Computed values

With BEEF-vdW, we obtain for Au2 K1 P1 Se4 (space group #23) (under an applied pressure of 1.5 GPa) an atomic volume of 27.8 Å³/atom.

Calculations on C4 V3 Zr1 (space group #221) (in the unit cell of TaV3C4) with r2SCAN (remark: without LO-TO splitting) yield a highest phonon wavenumber at q = 0 (without LO–TO splitting) of 837 cm⁻¹.

With MS1, we obtain for Cl1 La1 Te1 (space group #129) an atomic volume of 28.9 Å³/atom.

Calculations on Al4SeS5 (space group P1) with PET-OMAD-S+D3(BJ) (machine-learned potential) yield an atomic volume of 20.8 Å³/atom.

Calculations on Ge6 Ti2 V1 (space group #21) with HSE06 yield an atomic volume of 15.1 Å³/atom.

With optB88-vdW, we obtain for Hf1 S4 Se2 Sn2 (space group #164) a bulk modulus B0 of 35 GPa.

With PET-MAD-S 1.6+D3(BJ) (machine-learned potential), we obtain for Al1 Rb1 S4 Zn2 (space group #121) an elastic modulus C44 of 20.79 GPa, a VRH Poisson's ratio of 0.357, a polycrystalline longitudinal elastic wave velocity vl of 4.543 km s⁻¹, a polycrystalline transverse sound velocity of 2.139 km s⁻¹ and a Debye temperature from elastic constants of 255.3 K.

With r2SCAN, we obtain for In1 O8 Sc3 Zn2 (space group #166) a static k value of 14.2.

With MACE-MPA-0 (machine-learned potential), we obtain for D019 Ni3Sn (+2.4% [1-100] uniaxial strain, lateral dimensions fixed) a strain-induced change in total energy of 5.430 meV atom⁻¹ and a uniaxial stress (+ tensile, − compressive) of 5.411 GPa.

Calculations on GaAl3As4 (space group Amm2) with HSE06 yield a computed electronic band gap of 1.98 eV. Measurements on Ga0.25Al0.75As (alloy, F-43m) find a band gap of 2.0 eV (300 K, indirect, Schottky barrier photoresponse).

Calculations on Hf1 Se6 Sn1 Ta1 (space group #156) with vdW-DF-cx yield a density of states N(E) averaged over approximately EF ± 0.2 eV of 0.287 states/eV per atom.

With PBEsol, we obtain for L10 AuCu (-0.8% [001] uniaxial strain) an atomic volume of 14.2 Å³/atom. In the lab, unstrained AuCu (P4/mmm) shows a volume of 14.39 Å³/atom (diffraction).

Calculations on Mo1 N1 (space group #194) (ε_biax = -2.4% in the (10-10) plane) with PBEsol yield a density of states N(E) averaged over approximately EF ± 0.2 eV of 0.371 states/eV per atom, a strain-induced change in total energy of 29.56 meV atom⁻¹ and a mean in-plane stress (negative in compression) of -20.48 GPa.

Calculations on ordered Cs0.25Rb0.25K0.5I (space group #10) with LDA yield a minimum optical phonon frequency ω_min at the Γ point (imaginary modes negative) of 23.80 cm⁻¹.

Calculations on ordered TaSi0.75Ge0.25 (space group #12) with PET-MAD-S 1.6 (machine-learned potential) yield an E_f of -0.21 eV atom⁻¹.

With r2SCAN, we obtain for Ag1 Al1 Se2 (space group #115) a unit cell dimension a of 3.938 Å, a lattice parameter c of 6.329 Å, a crystallographic density Dx of 4.952 g/cm3, an avg. NN distance rNN of 2.471 Å and a shortest interatomic distance involving Ag of 2.649 Å. Experimentally, Ag1 Al1 Se2 (chalcopyrite, I-42d) has a density of 5.07 g/cm³ (X-ray).

Calculations on Ti3In5 (space group Pmmm) with MACE-MPA-0 (machine-learned potential) yield a Hill-averaged shear modulus GH of 37.75 GPa, a Young's modulus (Voigt–Reuss–Hill average) of 98.29 GPa, a VRH Poisson's ratio of 0.302, a polycrystalline longitudinal elastic wave velocity vl of 4.239 km s⁻¹, a polycrystalline transverse sound velocity of 2.258 km s⁻¹ and a Debye temperature from elastic constants of 276.1 K.

Calculations on MgZnTe2 (space group Pmc21) with OFR2 yield an atomic volume of 30.4 Å³/atom.

With PBEsol+DMFT, we obtain for Br1 I1 Nb1 Se2 (space group #2) a maximum dynamically screened moment of a d shell in the paramagnetic state of 0.000 μ_B and a maximum instantaneous local moment of a d shell of 1.625 μ_B.

Calculations on MgHg5Se4Te2 (space group P3m1) with PBEsol yield a Hill-averaged shear modulus GH of 13.04 GPa, a Young's modulus (Voigt–Reuss–Hill average) of 35.73 GPa, an elastic modulus C11 of 65.31 GPa, an elastic modulus C12 of 40.81 GPa, an elastic modulus C13 of 32.10 GPa and an elastic modulus C33 of 72.25 GPa.

With r2SCAN, we obtain for Ru3 Ti5 (space group #123) a basal-plane ρe-ph at 300 K of 14.62 uOhm cm, a 300 K lattice-scattering resistivity along c of 74.25 uOhm cm, an electron-phonon mass enhancement parameter λ of 0.310 and a mean free path le of conduction electrons at 300 K of 7.650 nm.

With PBEsol, we obtain for K1 Na2 P1 (space group #225) a minimum optical phonon frequency ω_min at the Γ point (imaginary modes negative) of 126.5 cm⁻¹ and a Δn (ne − no) of 0.000.

With PET-MAD-S 1.6 (machine-learned potential), we obtain for Ba4PoTe3 (space group Pm-3m) an atomic volume of 44.2 Å³/atom.

Calculations on Br1 Cl1 Sr1 (space group #129) (m/n superlattice, m = 1, n = 1) with PET-MAD-S 1.6 (machine-learned potential) yield a lattice thermal conductivity at 300 K, averaged over x, y and z of 1.569 W/mK, a phonon thermal conductivity κph in the plane normal to c at 300 K of 1.647 W/mK, a κL,c(300 K) of 1.412 W/mK and a mean phonon thermal conductivity κph at 300 K, excluding phonon-isotope scattering of 1.572 W/mK.

Calculations on LaMo2Ga2C (space group P4/mmm) with vdW-DF3-opt2 yield a density of states N(E) averaged over approximately EF ± 0.2 eV of 0.475 states/eV per atom.

With LDA, we obtain for Cu1 K1 Te1 (space group #194) a computed minimum direct band gap of 0.416 eV.

Calculations on Cu1 Rh2 Ta1 (space group #47) with LDA yield a computed electronic band gap of 0.00 eV.

Calculations on Ca1 P4 Sr2 Zn2 (space group #12) with PBEsol+D3(BJ) (remark: doubtful: it includes the strain energy of another functional's geometry) yield an energy relative to the composition-weighted average of Sr3Zn2P4 and Ca3Zn2P4 in their C2/m forms of -10.82 meV atom⁻¹.

With sX-LDA, we obtain for S3 Se3 Sn2 Zr1 (space group #156) (-0.75% [11-20] uniaxial strain) a computed minimum direct band gap of 1.604 eV, a strain-induced change in total energy of 0.506 meV atom⁻¹ and a uniaxial stress (+ tensile, − compressive) of -0.874 GPa.

Calculations on Ag1 Al1 Cu1 (space group #164) with PBEsol (remark: without LO-TO splitting) yield a highest phonon wavenumber at q = 0 (without LO–TO splitting) of 282 cm⁻¹.

Calculations on B1 C1 Fe2 La4 Zn2 (space group #139) with PBEsol yield a minimum optical phonon frequency ω_min at the Γ point (imaginary modes negative) of -76.38 cm⁻¹.

Calculations on Cu3 S4 Sb1 (space group #215) with optB88-vdW yield a bulk modulus B0 of 67 GPa.